DFT results

Task: estimate the PBEsol result for PdSSe in Pca21, no. 29 (remark: without LO-TO splitting).
Answer: highest phonon wavenumber at q = 0 (without LO–TO splitting) 371 cm^-1

Q: What does PBEsol give for B2SiV5 T2 phase?
A: The density of states N(E) averaged over approximately E_F ± 0.4 eV is 0.446 states/eV per atom.

Q: What does LDA give for C substituting for N (site 6 of 6) in In2GaN3 in P3m1 (1 in 18)?
A: The calculated occupied-unoccupied gap is 0.000 eV.

Task: estimate the r2SCAN result for the (001) monoclinic lithium carbonate surface (8.4-Å-thick slab).
Answer: calculated lowest direct bandgap 5.906 eV
Measurements on bulk Li2CO3 (C2/c) find an optical gap of 7.5 eV (roughly, between 7.1 and 7.6 eV by the onset's assumed shape, at 295 K, by reflection electron energy loss spectroscopy).

Q: What does r2SCAN give for the V_K⁰ defect in potassium chloride in Immm, no. 71 (biaxial ε_∥ = -1% on (110), 32 atoms/cell)?
A: The calculated largest energy gap near the Fermi level is 5.935 eV and the calculated occupied-unoccupied gap is 0.000 eV.
In the lab, undoped KCl (rock-salt, Fm-3m) shows a band gap of 8.5 eV (approximate).

Q: What does rev-vdW-DF2 give for an isolated sheet of orthorhombic silver difluoride (thickness of 2 layers)?
A: The energy of cleavage is 0.54 J/m².

Task: estimate the PBE result for Ge3Si3C2 in P3m1.
Answer: density of states N(E) averaged over approximately E_F ± 0.4 eV 0.264 states/eV per atom

Q: What does r2SCAN give for the (11-20) HgSTeZn surface in P3m1, no. 156 (6.5-Å-thick slab)?
A: The nearest-neighbor distance averaged over all atoms is 2.407 Å, the slab thickness d between the centres of the outermost atoms is 4.672 Å and the smallest interatomic separation is 2.241 Å.

Task: estimate the r2SCAN result for Bi2S3Sb2SeTe2 in Cm, no. 8 (remark: doubtful: it includes the strain energy of another functional's geometry).
Answer: ΔE_mix vs. Cm Bi2Sb2S3Te3 and Cm Bi2Sb2S3Se3 -2.849 meV per atom

Task: estimate the MS2 result for a neutral N interstitial in NiCuAl in P3m1 (27-atom cell).
Answer: density of states N(E) averaged over approximately E_F ± 0.4 eV 0.565 states/eV per atom

Task: estimate the GFN1-xTB (tight binding) result for the Ga_Si defect (site 6 of 7) in C3Ge4Si7 in Imm2, no. 44 (x_Ga = 7.14%).
Answer: density of states N(E) averaged over approximately E_F ± 0.4 eV 0.117 states/eV per atom

Task: estimate the WC result for an isolated sheet of zirconium ditelluride in P-3m1, no. 164 (thickness of 4 layers).
Answer: WF 4.96 eV

Q: What does PBEsol give for the (10-11) surface of ilmenite-type ZnTiO3 in R-3 (8.4 Å film)?
A: The nearest-neighbor distance averaged over all atoms is 1.856 Å, the slab thickness d between the centres of the outermost atoms is 7.855 Å and the smallest interatomic separation is 1.740 Å.

Task: estimate the PBE+D3(BJ) result for NbSe4W in C2/m, no. 12.
Answer: average volume per atom 20.4 Å^3/atom

Task: estimate the PBEsol result for the (110) surface of RhPt in P4/mmm (7.7 Å film).
Answer: specific surface energy 2.45 J/m²

Task: estimate the MACE-MPA-0 (machine-learned potential) result for GeHfO8TiZr in P2, no. 3.
Answer: bulk modulus B 168 GPa

Q: What does PET-OMat-S (machine-learned potential) give for a neutral S vacancy (site 7 of 7) in Ta3NbS7Se in P3m1 (36-atom cell, from the pure elements) (remark: doubtful: it includes the strain energy of another functional's geometry)?
A: The formation energy E_f is 2.73 eV.

Q: What does PBEsol give for NaMgF3 in Cmcm (remark: doubtful)?
A: The harmonic mean of the directional hole effective masses is 2.142 m0.

Q: What does PBE+D3(BJ) give for In substituting for Sn (site 2 of 2) in TiSn2NbS8 in P3m1 (1 in 6)?
A: The a-axis lattice constant is 3.510 Å, the cell parameter along the c axis is 22.82 Å, the avg. dopant–NN distance (6 neighbors) is 2.580 Å and the volume change per atom is -0.529 %.

Q: What does PBE+D3(BJ) give for an isolated sheet of GaIn2S4 in P3m1, no. 156 (number of layers: 1)?
A: The energy of cleavage is 0.30 J/m².

Task: estimate the PBEsol result for the (010) AlAsGa2P2 surface in Imm2, no. 44 (5.9-Å-thick slab).
Answer: nearest-neighbor distance averaged over all atoms 2.366 Å, slab thickness d between the centres of the outermost atoms 4.506 Å and smallest interatomic separation 2.335 Å

Q: What does PBE give for the (101) NiRuSi4 surface in P4/mmm, no. 123 (12.7-Å-thick slab) (remark: doubtful: it includes the strain energy of another functional's geometry)?
A: The specific surface energy is 1.01 J/m².

Q: What does PBE0@PBE give for an isolated sheet of Ga2SeTe in P3m1, no. 156 (thickness of 3 layers) (remark: doubtful)?
A: The conduction band minimum below the vacuum level is 4.27 eV.

Task: estimate the PET-OMat-S (machine-learned potential) result for the Cu_i⁰ defect in SSeZn2 in P3m1, no. 156 (biaxially strained by +1% in the (0001) plane, supercell of 36 atoms, pure-element chemical potentials).
Answer: formation energy E_f 1.79 eV

Q: What does MACE-MPA-0 (machine-learned potential) give for the V_Al⁰ defect (site 1 of 2) in Al3GaO6 in R-3, no. 148 (40 atoms per supercell, pure elements as reference)?
A: The formation energy E_f is 11.92 eV.

Task: estimate the PBE+D3(BJ) result for the H_i⁰ defect in 1T-hafnium disulphide in P-3m1, no. 164 (27-atom simulation cell).
Answer: calculated largest energy gap near the Fermi level 0.892 eV and calculated occupied-unoccupied gap 0.000 eV
Measurements on undoped HfS2 (P-3m1) find a band gap of 1.96 eV.

Q: What does revPBE give for the (11-20) lanthanum lutetium oxide surface in P3m1, no. 156 (3.8-Å-thick slab)?
A: The conduction band minimum below the vacuum level is 0.76 eV.

Task: estimate the PBE+D3(BJ) result for S3SeSn2 in C2/m, no. 12.
Answer: a-axis lattice constant 24.31 Å, lattice constant b 3.714 Å, cell parameter along the c axis 6.421 Å and cell angle beta (conventional cell) 105.2 deg

Task: estimate the PBE result for the (11-20) AsGa2N surface in P3m1, no. 156 (5.4-Å-thick slab).
Answer: E_vac − E_VBM 5.06 eV

Q: What does optB88-vdW give for the (010) surface of HfPtSi2 in Pmc21 (6.8 Å film) (remark: doubtful: it includes the strain energy of another functional's geometry)?
A: The specific surface energy is 2.54 J/m².

Q: What does CHGNet 0.3.0+D3(BJ) (machine-learned potential) give for an isolated sheet of 3R-molybdenum(IV) sulfide (number of layers: 1)?
A: The energy of cleavage is 0.46 J/m².

Task: estimate the HSE03 result for an isolated sheet of Ge2SeTe.
Answer: E_vac − E_VBM 4.52 eV